- cubic ZrW2O8 (P213, cubic), Ir atom occupying a Zr lattice site: r²SCAN, against HSE06's band edges depth of the donor charge transition level from the CBM 3.30 eV, defect acceptor level above the valence band edge 2.58 eV, deepest defect level measured from the nearest band edge 2.58 eV
- TbBi2O4Cl (P4/mmm, tetragonal): r²SCAN+D4 mean atomic volume 16.6 Å^3/atom [observed: volume 16.63 Å³/atom (diffraction)]
- HfPd4Au4 (I4/mmm, tetragonal), (110) facet: RPBE γ_surf 0.77 J/m2
- KCu7Ga8O16 (C2/m, monoclinic), (130) facet: r2SCAN meta-GGA γ_surf 0.75 J/m2